HSE12s gives HfCu5Al (P4/mmm) an average DOS within approximately ±0.2 eV of the Fermi level of 0.260 states/eV per atom.
HISS predicts that hafnium tin platinum selenide (HfSnPt2Se8) (P2/m, no. 10) has a computed lowest direct band-gap energy E_dir of 1.608 eV.
PBEsol predicts that Hf2GaBi3 (P-4m2) (at 3 GPa) (remark: without LO-TO splitting) has a highest Γ-point phonon frequency of 185 1/cm.
LDA gives B2AsSb (R3m, no. 160) (+1.5% [1-100] uniaxial strain) an E(ε) − E(0) of 2.560 meV/atom and a longitudinal stress in uniaxial tension (+) or compression (−) of 3.738 GPa.
MACE-MPA-0 (machine-learned potential) gives Zr2N2O (C2/m, no. 12) a cell volume per atom of 15.0 Å3/atom.
r2SCAN+rVV10 gives gold aluminum sulfide (AuAlS2) (R-3m, no. 166) a computed lowest direct band-gap energy E_dir of 2.422 eV.
HSE06 predicts that Ti2W3C2N3 (P3m1) has a computed bandgap energy of 0.00 eV.
r2SCAN gives the Au-Cu-Sn-Bi compound Au2Cu2SnBi (I4mm, no. 107) an average DOS within approximately ±0.2 eV of the Fermi level of 0.301 states/eV per atom.
PBEsol gives In2AsN (P4/mmm, no. 123) an average DOS within approximately ±0.4 eV of the Fermi level of 0.436 states/eV per atom and a maximum phonon frequency at Γ (simulation cell) of 260.5 1/cm.
PBEsol gives SrTa2S5O (Cm, no. 8) (under uniaxial strain of +2% in the [001] direction, other dimensions fixed) (remark: doubtful) an average high-frequency dielectric constant of 8.447 and a polarization-averaged long-wavelength refractive index of 2.906.
optB88-vdW predicts that the Sr-Zn-Pt-Sn compound SrZnPt2Sn (I-4m2, no. 119) has an average DOS within approximately ±0.2 eV of the Fermi level of 0.453 states/eV per atom.
BEEF-vdW predicts that the Zr-Pd-Hg compound Zr4PdHg (P4/mmm, no. 123) (remark: without LO-TO splitting) has a highest Γ-point phonon frequency of 207 1/cm.
MACE-MPA-0 (machine-learned potential) gives the Zr-Ti-Zn compound ZrTiZn (P4/nmm, no. 129) a Voigt–Reuss–Hill shear modulus of 32.36 GPa, an E_Hill of 86.87 GPa, an elastic constant C11 of 125.1 GPa, an elastic constant C12 of 59.28 GPa, an elastic constant C13 of 88.46 GPa and an elastic constant C33 of 106.0 GPa.
When unstrained LiTaO3 (R3c) is measured, the band gap is 4.53 eV (powder, diffuse reflectance). HSE06 predicts that ferroelectric lithium tantalate (R3c, no. 161) ((10-10) in-plane biaxial strain of +0.8%) has a computed bandgap energy of 5.36 eV.
PBEsol gives magnesium mercury zinc selenide (MgHg2Zn3Se6) (P3m1, no. 156) a bulk modulus of 55 GPa.
LDA predicts that ordered Mg0.25Cd0.75Se0.5Te0.5 (Cmm2, no. 35) has a cell volume per atom of 29.7 Å3/atom.
r2SCAN predicts that ordered Ba0.25Sr0.75PtNi (Pmm2, no. 25) has a density of 10.53 g/cm³, an average nearest-neighbor distance of 2.794 angstrom, an a of 5.342 angstrom, a unit cell dimension b of 5.556 angstrom, a c lattice constant of 7.522 angstrom and a mean bond length at the Sr site for 16-fold coordination of 3.198 angstrom.
r2SCAN gives Ta8SiC3 (P-3m1) an average DOS within approximately ±0.4 eV of the Fermi level of 0.342 states/eV per atom, a maximum phonon frequency at Γ (simulation cell) of 619.9 1/cm and an enthalpy of mixing ΔH_mix from the P-3m1 end members Ta2C and Ta2Si of 156.6 meV/atom.
r2SCAN gives ordered GaP0.25As0.5Sb0.25 (P-4m2, no. 115) a transverse elastic wave velocity in the polycrystal of 2.954 km s⁻¹ and a θ_D from elastic constants of 340.3 K.
HSE06 predicts that MgPbSeS (I41md, no. 109) has a cell volume per atom of 23.9 Å3/atom.
LDA gives the Zr-Cr compound Zr5Cr (Cmmm, no. 65) a magnetic moment per atom of 0.25 μB per atom.
PBEsol gives calcium zinc oxide (CaZn3O4) (Amm2, no. 38) a θ_D from elastic constants of 321.7 K.
r2SCAN predicts that ordered Mg0.25Zn0.75S0.5Se0.5 (Fmm2, no. 42) (cell parameters taken from MgCd3S2Se2) has an average nearest-neighbor distance of 2.539 angstrom and a mean distance between the zinc site and the 4 closest atoms of 2.553 angstrom.
PBEsol predicts that InGa2N2As (P3m1, no. 156) ((10-10) in-plane biaxial strain of +3.6%) has a cell volume per atom of 16.8 Å3/atom.